{"compound": "Cu4ScGa3O8", "space_group": "P-3m1", "method": "SevenNet-l3i5 (machine-learned potential)", "Hill-averaged shear modulus GH [GPa]": 50.72, "Hill Young's modulus EH [GPa]": 136.8, "elastic tensor component C11 [GPa]": 201.0, "elastic tensor component C12 [GPa]": 84.38, "elastic tensor component C13 [GPa]": 109.7, "elastic tensor component C33 [GPa]": 446.9}
{"compound": "Cd₄SSeTe₂", "space_group": "Pm", "method": "PET-OMat-S (machine-learned potential)", "Hill-averaged shear modulus GH [GPa]": 13.68, "Hill Young's modulus EH [GPa]": 36.84}
{"compound": "fcc Ag", "measured": "shear modulus = 30.3 GPa (293 K, isotropic aggregate), Young's modulus = 79 GPa (fcc), C11 = 124 GPa (single crystal, 300 K), C12 = 93.4 GPa (single crystal, 293 K), C44 = 43.7 GPa (single crystal)", "method": "PET-OMat-S (machine-learned potential)", "Hill-averaged shear modulus GH [GPa]": 21.85, "Hill Young's modulus EH [GPa]": 60.51, "elastic tensor component C11 [GPa]": 102.4, "elastic tensor component C12 [GPa]": 79.86, "elastic tensor component C44 [GPa]": 33.95}
{"compound": "Ge3P4", "space_group": "Fd-3m", "method": "PET-OMAD-S (machine-learned potential)", "Hill-averaged shear modulus GH [GPa]": 21.49, "Hill Young's modulus EH [GPa]": 59.51, "elastic tensor component C11 [GPa]": 94.98, "elastic tensor component C12 [GPa]": 81.41, "elastic tensor component C44 [GPa]": 44.15}
{"compound": "Ga₄As₃Sb", "space_group": "Amm2", "method": "GFN1-xTB (tight binding)", "Hill-averaged shear modulus GH [GPa]": 26.44, "Hill Young's modulus EH [GPa]": 68.50, "VRH Poisson's ratio": 0.296, "empirical Vickers hardness estimate [GPa]": 3.992, "vL (polycrystal) [km/s]": 4.216, "speed of sound (shear waves, polycrystal) [km/s]": 2.272}
{"compound": "SiGe", "space_group": "Imm2", "method": "r²SCAN", "Hill-averaged shear modulus GH [GPa]": 62.15, "Hill Young's modulus EH [GPa]": 149.4, "VRH Poisson's ratio": 0.202, "empirical Vickers hardness estimate [GPa]": 9.385, "vL (polycrystal) [km/s]": 6.523}
{"compound": "rocksalt CrN", "measured": "Young's modulus = 400 GPa (B1-NaCl); CrN (Fm-3m): C11 = 540 GPa (film, X-ray diffraction strain analysis of a polycrystalline coating), Poisson's ratio = 0.22 (film)", "method": "PET-OMat-S (machine-learned potential)", "remark": "not the ground state", "Hill-averaged shear modulus GH [GPa]": 136.0, "Hill Young's modulus EH [GPa]": 332.8, "elastic tensor component C11 [GPa]": 452.8, "elastic tensor component C12 [GPa]": 74.32, "elastic tensor component C44 [GPa]": 108.8, "VRH Poisson's ratio": 0.223}
{"compound": "Ba2TiZrO6", "space_group": "P4/mmm", "method": "r²SCAN", "Hill-averaged shear modulus GH [GPa]": 107.8, "Hill Young's modulus EH [GPa]": 266.7, "elastic tensor component C11 [GPa]": 314.9, "elastic tensor component C12 [GPa]": 95.39, "elastic tensor component C13 [GPa]": 95.80}